DFT results

At the DFT-HSE06 level, SrMn2Bi2 (I4/mmm) (at 0.5 GPa) shows a magnetization M of 0.00 Bohr magnetons per atom. According to HISS, monoclinic NaCrTiS4 (Cm, No. 8) (under 2.5 GPa pressure) has a magnetization M of 0.43 Bohr magnetons per atom. According to DFT-r2SCAN, cubic Co4Ti3Fe (Im-3m, No. 229) (with the lattice vectors of Co4Mn3Fe) has a magnetization M of 0.91 Bohr magnetons per atom. At the DFT-PBEsol level, monoclinic Ca2FeN2 (C2/m, No. 12) (remark: not the ground state) shows a magnetization M of 0.39 Bohr magnetons per atom. According to DFT-HSE06, tetragonal MnFe7N2 (I4/mmm, No. 139) has a magnetization M of 2.35 Bohr magnetons per atom. According to r2SCAN+rVV10, tetragonal CaOsO4 (I41/a, No. 88) has a magnetization M of 0.00 Bohr magnetons per atom. According to DFT-PBEsol, hexagonal MnAl2 (P6/mmm, No. 191) (remark: not the ground state) has a magnetization M of 0.49 Bohr magnetons per atom. According to rev-vdW-DF2, InMnSn (P4/nmm) has a magnetization M of 1.07 Bohr magnetons per atom. According to DFT (LDA), triclinic Sr2IrBiO6 (P-1, No. 2) (with the lattice vectors of Ba2IrBiO6) has a magnetization M of 0.12 Bohr magnetons per atom. According to DFT-r2SCAN, EuLaZnIn (Imm2) has a magnetization M of 1.81 Bohr magnetons per atom. According to DFT-HSE06, B2 TiCo (Pm-3m) (+2% biaxial strain in the (110) plane) (remark: doubtful) has a magnetization M of 0.46 Bohr magnetons per atom. At the rVV10+SOC level, tetragonal MnZnSe2 (P-4m2, No. 115) (remark: not the ground state) shows a magnetization M of 1.25 Bohr magnetons per atom. According to DFT-PBEsol, tetragonal CoGaGe (P4/nmm, No. 129) has a magnetization M of 0.16 Bohr magnetons per atom. According to DFT-PBEsol, NbV3Au4 (I4/mmm) (remark: doubtful) has a magnetization M of 0.09 Bohr magnetons per atom. According to r2SCAN+rVV10, tetragonal CuMn2InS4 (I-42m, No. 121) (with the lattice vectors of CuMn2InSe4) has a magnetization M of 0.00 Bohr magnetons per atom. At the DFT-PBEsol level, CaMnF6 (R-3m) (on the lattice of SrMnF6) shows a magnetization M of 0.38 Bohr magnetons per atom. At the TASK level, CoNiTe2O2 (P4mm) (+2.4% biaxial strain in the (001) plane, other dimensions held) shows a magnetization M of 0.59 Bohr magnetons per atom. At the HISS level, monoclinic FeCo3Pd2 (P2/m, No. 10) (remark: doubtful: the cell isn't fully relaxed) shows a magnetization M of 1.79 Bohr magnetons per atom. At the r2SCAN+SOC level, LiTiTe2 (P-3m1) shows a magnetization M of 0.25 Bohr magnetons per atom. According to DFT (LDA), orthorhombic NiAgC4N4 (Cmcm, No. 63) has a magnetization M of 0.00 Bohr magnetons per atom. According to HSE12, Heusler TiCo2Sn (Fm-3m, No. 225) (remark: doubtful) has a magnetization M of 0.52 Bohr magnetons per atom. When it is measured, the saturation moment per atom is 0.5275 μB. At the MS-B86bl level, FeNiCu2 (I-4m2) shows a magnetization M of 0.94 Bohr magnetons per atom. At the HISS level, Nb5Fe (P4/mmm) (+1.6% biaxial strain in the (001) plane) shows a magnetization M of 0.03 Bohr magnetons per atom. According to r2SCAN+rVV10, tetragonal CoPt8 (I4/mmm, No. 139) has a magnetization M of 0.45 Bohr magnetons per atom.